At the HSE06 level, Au3P3H4 (space group C2/c, no. 15) shows a calculated band gap of 2.62 eV.

According to r2SCAN+U+rVV10, AgMoCl6 (space group C2) has a calculated band gap of 0.47 eV.

According to PBE, ErPdGa (space group Pnma) (remark: 4f levels left out) has a calculated band gap of 0.00 eV.

At the r2SCAN level, BaAg2TiSe4 (space group Cc) shows a calculated band gap of 1.64 eV.

At the r2SCAN+U level, Ba2CeZrO6 (space group C2/m, no. 12) shows a calculated band gap of 2.76 eV.

According to HSE06, NaLaTi2O6 (space group I-42m, no. 121) has a calculated band gap of 3.58 eV.

At the r2SCANh level, Cu2GaTe2I (space group I-4m2, no. 119) shows a calculated band gap of 1.00 eV.

At the HSE06 level, KAs2Te (space group C2/m, no. 12) shows a calculated band gap of 1.49 eV.

According to HSE06, K2LiYBi2 (space group Ibam, no. 72) has a calculated band gap of 1.30 eV.

According to HSE06, Si has a calculated band gap of 1.14 eV. When it is measured, the band gap is 1.12 eV (diamond cubic, 300 K, absorptance spectroscopy with Tauc analysis).

According to HSE06, alpha-Cd3TeO6 has a calculated band gap of 2.44 eV.

At the HSE06 level, NaBa2AsTe (space group P4/nmm, no. 129) shows a calculated band gap of 0.40 eV.

According to HSE06, Ti2N2BrCl (space group Pmmn, no. 59) has a calculated band gap of 1.20 eV.

According to r2SCAN, Ba2La3As4 (space group R-3m, no. 166) has a calculated band gap of 0.00 eV.

At the r2SCAN+rVV10 level, FeNi2Pt (space group P4/mmm, no. 123) shows a calculated band gap of 0.00 eV.

According to HSE06, CrVF5 (space group C2/c) has a calculated band gap of 2.86 eV.

At the r2SCANh level, KUS2 (space group R-3m, no. 166) shows a calculated band gap of 0.71 eV.

At the HSE06 level, ScAlF6 (space group Fm-3m, no. 225) shows a calculated band gap of 9.20 eV.

According to r2SCAN+rVV10, KVO2 (space group I-42d, no. 122) has a calculated band gap of 0.00 eV.

According to DD-r2SCANH with spin-orbit coupling, Tl2CdHfSe4 (space group I-42m) has a calculated band gap of 1.81 eV.

At the r2SCAN level, Pb4CuO5 (space group P21/m, no. 11) shows a calculated band gap of 1.28 eV.

At the r2SCAN level, VBeSi (space group Pnma, no. 62) shows a calculated band gap of 0.00 eV.

At the r2SCANh level, K2Ca(CO3)2 (space group R-3m) shows a calculated band gap of 6.05 eV.

According to HSE06, Rb2CuP (space group Cmcm, no. 63) has a calculated band gap of 1.88 eV.

At the HSE06 level, K4ZnBi2 (space group C2221, no. 20) shows a calculated band gap of 0.98 eV.

At the GW (G₀W₀@r2SCAN) level, RbAu (space group Pnma, no. 62) (start: r²SCAN) shows a calculated band gap of 1.31 eV.

At the GW (G₀W₀@r2SCAN) level, bertrandite (Be4Si2O7(OH)2) (start: r²SCAN) shows a calculated band gap of 9.73 eV.

According to r2SCAN, LaEuTi2O6 (space group Imm2, no. 44) has a calculated band gap of 0.00 eV.

According to r2SCAN, Na2Mn2OS2 (space group I4/mmm) has a calculated band gap of 1.52 eV.

According to rev-vdW-DF2, RbIO4 (space group I41/a, no. 88) has a calculated band gap of 2.40 eV.

According to HSE06, KNaZn2Sb2 (space group P-3m1, no. 164) has a calculated band gap of 1.43 eV.

At the DD-r2SCANH with spin-orbit coupling level, Rb3NaPd2H4 (space group P21/m, no. 11) shows a calculated band gap of 1.61 eV.